Simulation summary

According to PET-MAD-S 1.6 (machine-learned potential), rhombohedral BeMg$_3$TeS$_3$ (R3m) has an elastic constant C44 of 21.23 GPa, a Poisson's ratio (Hill average) of 0.309, a longitudinal speed of sound in a polycrystal of 5.705 km/s, a transverse speed of sound in a polycrystal of 2.999 km/s and an elastic Debye temperature of 352.8 K.

At the HSE12s level, tetragonal intermetallic ZrTa$_2$Ru$_3$ (P4/mmm) shows a density of states within about 0.2 eV of the Fermi level of 0.635 states/eV per atom.

According to WC, cubic intermetallic NbRh$_2$Zn (Fm$\bar{3}$m) has a density of states within about 0.2 eV of the Fermi level of 0.796 states/eV per atom and a mean Fermi velocity of 2.662 10⁵ m/s.

According to r²SCAN+SOC, orthorhombic intermetallic RePd$_2$ (Cmcm) has a density of states within about 0.2 eV of the Fermi level of 0.704 states/eV per atom.

At the HSE06+D3(BJ) level, monoclinic ZrSe$_3$ (zirconium selenide) (P2$_1$/m) (-2% strain applied along the [010] axis) shows a volume of 22.2 Å³/atom. As measured, unstrained ZrSe3 (P21/m) has a volume of 23.74 Å³/atom (diffraction).

According to DFT-PBEsol, monoclinic WV$_2$N (tungsten vanadium nitride) (C2/m) has a lowest optical phonon at the zone centre (negative if imaginary) of 163.8 cm⁻¹, an electron-phonon coupling constant λ of 0.672 and an electrons' mean free path at 300 K of 3.345 nm.

According to GW (G0W0 from PBE), triclinic Ca$_4$AsP$_{11}$ (P1) (biaxial ε$_∥$ = +1%, (100) plane) has a theoretical smallest direct gap of 1.954 eV.

According to hybrid DFT (HSE06), LaYGaSi (Amm2) has a theoretical band gap of 0.00 eV.

At the DFT-PBEsol level, tetragonal LaAgF$_4$ (lanthanum silver fluoride) (P4/mmm) shows a static dielectric constant of 10.3.

At the DFT-PBEsol level, monoclinic Mg$_3$CdHg$_2$Se$_6$ (magnesium cadmium mercury selenide) (C2/m) shows a volume of 27.9 Å³/atom.

At the PET-OMat-S (machine-learned potential) level, tetragonal In$_5$P$_4$Sb (I$\bar{4}$) shows a shear modulus (Hill average) of 28.49 GPa, a Young's modulus (Hill average) of 72.20 GPa, an elastic constant C11 of 83.46 GPa, an elastic constant C12 of 32.21 GPa, an elastic constant C13 of 39.13 GPa and an elastic constant C33 of 77.01 GPa.

According to DFT-PBEsol, tetragonal BaCoNiP$_2$ (barium cobalt nickel phosphide) (I$\bar{4}$m2) has a bulk modulus of 87 GPa.

At the DFT-PBEsol level, ZrNiGe (P4/nmm) shows a resistivity times mean free path, ρλ (in the basal plane) of 14.71 10⁻¹⁶ Ω m², a resistivity times mean free path, ρλ (along c) of 38.75 10⁻¹⁶ Ω m², a Poisson's ratio (Hill average) of 0.275, a longitudinal speed of sound in a polycrystal of 5.840 km/s, a transverse speed of sound in a polycrystal of 3.252 km/s and an elastic Debye temperature of 432.9 K.

According to DFT (LDA), Ca2Pd2Ag (Immm) has a density of states within about 0.2 eV of the Fermi level of 0.331 states/eV per atom.

At the HISS level, tetragonal AgCu$_2$GaO$_4$ (silver copper gallium oxide) (I$\bar{4}$2m) shows a net magnetic moment of 0.25 μB/atom.

At the PET-OMat-S (machine-learned potential) level, orthorhombic BAl$_2$PAs$_2$ (Immm) (remark: without LO-TO splitting) shows a highest zone-center phonon frequency of 337 cm-1.

According to rigid-ion Morse (force field), Sr2SiO4 (P21/m) has a bulk modulus of 49 GPa.

According to PET-OMAD-S (machine-learned potential), triclinic YSc$_5$WO$_{12}$ (yttrium scandium tungsten oxide) (P1) has a volume of 11.6 Å³/atom.

At the DFT (r2SCAN) level, tetragonal La$_2$W$_4$SiGe$_3$C$_2$ (I4mm) (+0.8% strain applied along the [110] axis) shows a volume of 16.9 Å³/atom.

At the DFT-PBEsol level, orthorhombic V$_5$Ge (vanadium germanide) (Cmmm) (at 10 GPa) shows a volume of 12.5 Å³/atom.

At the HSE12s level, tetragonal intermetallic HfFeGa$_5$ (P4/mmm) (-3.6% strain applied along the [100] axis) shows a theoretical band gap of 0.00 eV.

At the r²SCAN+rVV10 level, monoclinic Mo$_3$S$_5$Se (Cm) shows a volume of 18.7 Å³/atom.

According to hybrid DFT (HSE06), orthorhombic ZrMoN$_2$ (zirconium molybdenum nitride) (Amm2) has a theoretical band gap of 0.00 eV.

At the PET-OMat-S (machine-learned potential) level, trigonal intermetallic La$_3$YAl$_8$ (P3m1) shows a lowest optical phonon at the zone centre (negative if imaginary) of 87.86 cm⁻¹.

At the vdW-DF-cx level, orthorhombic SnPbGe$_4$ (tin lead germanide) (Imm2) (+6.75% shear deformation between [010] and [100]) shows a density of states within about 0.2 eV of the Fermi level of 0.168 states/eV per atom, an energy relative to the unstrained cell of 6.766 meV/atom and a shear stress of 1.087 GPa.

At the GW (G0W0 from r²SCAN) level, trigonal Al$_2$BP$_2$As (P3m1) shows a theoretical band gap of 1.90 eV.

According to DFT (r2SCAN), trigonal MoAlGe (molybdenum aluminum germanide) (P3$_2$12) has a density of 7.257 g/cm³, a mean distance to the nearest neighbour of 2.618 Å, a lattice constant a of 4.819 Å, a lattice constant c of 6.674 Å and a mean distance from the Al site to its 10 nearest neighbours of 2.719 Å.

According to DFT-PBEsol, SrMgTaPt2 (I-4m2) has a lowest optical phonon at the zone centre (negative if imaginary) of 98.06 cm⁻¹, a resistivity from phonons at 300 K (in the basal plane) of 130.6 μΩ cm, a resistivity from phonons at 300 K (along c) of 175.0 μΩ cm, an electron-phonon coupling constant λ of 0.982 and an electrons' mean free path at 300 K of 1.760 nm.

At the r²SCAN+D4 level, triclinic Lu$_3$CuO$_6$ (lutetium copper oxide) (P$\bar{1}$) (+3% [100] uniaxial strain, lateral dimensions fixed) shows an energy relative to the unstrained cell of 8.477 meV/atom and a uniaxial stress, positive in tension of 7.280 GPa.

According to DFT (r2SCAN), orthorhombic intermetallic Ta$_5$Rh (Cmmm) has an electron-phonon coupling constant λ of 0.467 and an electrons' mean free path at 300 K of 6.001 nm.

According to DFT-PBEsol, NbLiCu4 (F-43m) has a density of states within about 0.2 eV of the Fermi level of 0.674 states/eV per atom, a shear modulus (Hill average) of 62.28 GPa, a Young's modulus (Hill average) of 162.8 GPa, an elastic constant C11 of 202.3 GPa, an elastic constant C12 of 109.8 GPa and an elastic constant C44 of 76.01 GPa.

At the vdW-DF3-opt2 level, ScInW2N6 (Pm) (-3% biaxial strain in the (100) plane, other dimensions held) shows an energy relative to the unstrained cell of 27.46 meV/atom and a mean in-plane stress, positive in tension of -10.31 GPa.